According to WC, rutile TiO₂ in P4₂/mnm, #136 (+2.25% (001) biaxial strain, out-of-plane dimension fixed) has a min. optical phonon freq. at Γ (imag. as negative) of -124.1 1/cm. At the r2SCAN level, MnFeNi in P3m1, #156 shows a density of electronic states g(E) within roughly 0.2 eV on either side of the Fermi level of 1.212 states/eV per atom and an average Fermi velocity of 2.898 10⁵ m/s. At the SevenNet-l3i5 (machine-learned potential) level, Li₂MnTa₃O₈ in R3m, #160 (+3% [0001] uniaxial strain) shows an E_strained − E_unstrained of 2.932 meV per atom and an axial stress under uniaxial loading (tensile positive) of 2.649 GPa. According to PBE, an atomically thin sheet of In₂Te₃ (lattice fixed to that of Sb₂Te₃) has an average nearest-neighbor distance of 2.967 Å, a thickness between the outermost atoms of 7.032 Å and a mean distance between the indium site and the 6 closest atoms of 3.055 Å. According to PET-OMat-S (machine-learned potential), Hf₅ZrN₆ in P3̄m1, #164 (remark: without LO-TO splitting) has a highest Γ-point phonon frequency of 513 1/cm. According to AM05, MgCrO₂ in P4/mmm, #123 (remark: not the ground state) has a density of electronic states g(E) within roughly 0.2 eV on either side of the Fermi level of 0.611 states/eV per atom, an average Fermi velocity of 2.791 10⁵ m/s, a spin polarization near the Fermi level of 55.71 % and a highest spin moment of any atom of 1.512 μ_B. According to optB86b-vdW, BaSnTi2O6 in I4mm has a hole eff. mass (directional harmonic avg.) of 1.225 m_e. At the PBEsol level, B2 CuPd in Pm3̄m, #221 (-2% biaxial strain parallel to (001)) shows a min. optical phonon freq. at Γ (imag. as negative) of 219.2 1/cm. At the PBEsol level, ordered Hf₀.₅Zr₀.₅Se₂ in P4̄m2, #115 (under 1 GPa) shows a volumetric change of -1.115 %. At the PBEsol level, CoPt in Pm3̄m, #221 shows a density of electronic states g(E) within roughly 0.2 eV on either side of the Fermi level of 1.704 states/eV per atom, an average Fermi velocity of 2.370 10⁵ m/s, a spin polarization near the Fermi level of -82.73 % and a highest spin moment of any atom of 1.907 μ_B. When CoPt (P4/mmm) is measured, the ordered moment is 1.7 μB (for Co, on a powder). According to r2SCAN, Hf₅VCN₅ in P3m1, #156 (under 8 GPa) has a density of electronic states g(E) within roughly 0.4 eV on either side of the Fermi level of 0.370 states/eV per atom. At the PBEsol level, MnFe₆Pd in P4/mmm, #123 shows a calculated band-gap energy of 0.00 eV.